As measured, BaO2 (I4/mmm) has a volume of 16.52 Å³/atom (diffraction). Calculations on tetragonal BaO2 (I4/mmm, tetragonal) with SevenNet-0 (machine-learned potential) yield a volume of 17.4 Å³/atom.
With PBEsol, we obtain for AlCTiW (P-6m2, hexagonal) a lowest optical phonon at the zone centre (negative if imaginary) of 68.28 cm⁻¹, a resistivity from phonons at 300 K (in the basal plane) of 35.23 μΩ cm, a resistivity from phonons at 300 K (along c) of 66.78 μΩ cm, an electron-phonon coupling constant λ of 0.476 and an electrons' mean free path at 300 K of 3.654 nm.